First-principles data

Task: estimate the HSE06@PBE result for the (110) surface of Sr2SeS (P4/mmm) (6.2 Å film).
Answer: computed energy band gap 3.7 eV

Task: estimate the GGA-PBEsol result for orthorhombic SnCaSr (Pnma).
Answer: average volume per atom 34 Å³ per atom
In experiments on it, the volume is 35.12 Å³/atom (diffraction).

Q: What does GGA-PBE give for a sheet of WReS4?
A: The DOS near E_F (about ±0.4 eV) is 0.382 states/eV per atom.

Q: What does PET-OMat-S (machine-learned potential) give for trigonal Co2NiGe2 (P3m1)?
A: The formation energy per atom is -0.2 eV/atom.

Task: estimate the GGA-PBEsol result for a (11-20)-oriented surface of rhombohedral iron palladium (FePd) (R-3m) (4.0 Å thick film).
Answer: specific surface energy 2.1 J m⁻²

Task: estimate the r2SCAN+D3(BJ)-ATM result for trigonal Pt3S2Se4 (P3m1) (remark: doubtful: it relaxed to a cell whose proportions differ from the given one's by over 8%).
Answer: DOS near E_F (about ±0.4 eV) 0.098 states/eV per atom

Q: What does GGA-PBEsol give for monoclinic lithium tantalate (LiTaO3) (C2/m) (remark: doubtful: it includes the strain energy of another functional's geometry)?
A: The formation energy per atom is -2.7 eV/atom.
Experimentally, LiTaO3 (hexagonal, R3c) has a formation enthalpy of -1419.2 kJ/mol (298 K).

Q: What does LAK give for a neutral S vacancy (site 3 of 4) in rhombohedral zinc sulfide (ZnS) (R3m) (supercell of 32 atoms, under zinc-rich conditions) (remark: doubtful: it includes the strain energy of another functional's geometry)?
A: The E_f is 1.6 eV.

Task: estimate the GGA-PBE result for a thin (11-20)-oriented layer of calcium magnesium silicide (CaMgSi) (roughly 9 angstroms thick, using the ordered phase's crystallographic axes).
Answer: DOS near E_F (about ±0.2 eV) 0.606 states/eV per atom

Task: estimate the GGA-PBEsol result for cubic MoTa3 (Fm-3m).
Answer: average volume per atom 17 Å³ per atom

Q: What does r2SCAN+D3(BJ) give for tetragonal SnCuO2 (P4mm)?
A: The DOS near E_F (about ±0.2 eV) is 0.369 states/eV per atom and the Fermi velocity averaged over the Fermi surface is 3.847 10⁵ m/s.

Task: estimate the rev-vdW-DF2 result for rhombohedral GeSiO3 (R-3).
Answer: electron band mass 0.97 m_0

Q: What does MACE-MPA-0 (machine-learned potential) give for the cubic AlCuCo (110) surface (F-43m) (9.8 Å thick film)?
A: The specific surface energy is 0.3 J m⁻².

Q: What does r2SCAN+D3(BJ) give for a 2D sheet of monoclinic yttrium chloride (YCl3) (C2/m) (2 monolayers)?
A: The mean distance to the closest neighbouring atom is 2.641 angstrom, the height difference Δz between the highest and lowest atoms is 8.971 angstrom and the average interlayer spacing is 5.994 angstrom.

Q: What does DFT-LDA give for orthorhombic Sn2CuAu (Imm2) (remark: doubtful: it includes the strain energy of another functional's geometry)?
A: The formation energy per atom is 0.0 eV/atom.

Task: estimate the GGA-PBE result for Ta substituting for Mo in hexagonal MoSiC2 (P6_3mc) (doped with 12.5% tantalum) (remark: doubtful: the average over energy may be far from the value at the Fermi level itself, and can even change the other way).
Answer: DOS near E_F (about ±0.4 eV) 0.435 states/eV per atom

Task: estimate the GGA-PBE result for cubic CuCo3 (Pm-3m).
Answer: density 8.860 g cm⁻³, mean distance to the closest neighbouring atom 2.516 angstrom, a 3.558 angstrom, average distance d_avg from Co to the 12 nearest atoms 2.516 angstrom and average distance d_avg from Cu to the 12 nearest atoms 2.516 angstrom

Task: estimate the GGA-PBEsol result for a neutral Sc vacancy (site 2 of 2) in Sc2GaAlO6 (R3) (40-atom cell).
Answer: total magnetic moment per cell 3 Bohr magnetons and highest spin magnetic moment among all atomic sites 0.339 Bohr magnetons

Task: estimate the GGA-PBE result for the (11-20) surface of B2NP (R3m) (8.7 Å film).
Answer: IP 4.8 eV

Q: What does PBE+D3(BJ) give for trigonal GaIn2AsSb2 (P3m1) (remark: doubtful: it includes the strain energy of another functional's geometry)?
A: The formation energy per atom is -0.1 eV/atom.

Q: What does MACE-MPA-0 (machine-learned potential) give for monoclinic Al2GaInO6 (Cm)?
A: The Debye temperature derived from elastic moduli is 539.8 K.

Task: estimate the GGA-PBEsol result for Cd substituting for Sc in rhombohedral GaScN2 (R-3m) (substituted fraction x = 1/7).
Answer: total magnetic moment per cell 0.919 Bohr magnetons and highest spin magnetic moment among all atomic sites 0.084 Bohr magnetons

Task: estimate the optB88-vdW result for a 2D sheet of monoclinic Mo2SSe3 (Cm) (1 layer thick) (remark: doubtful).
Answer: IP 5.4 eV

Q: What does GGA-PBE give for the (100) surface of YTaO4 (P21) (10.2 Å film)?
A: The E_vac − E_CBM is 3.9 eV.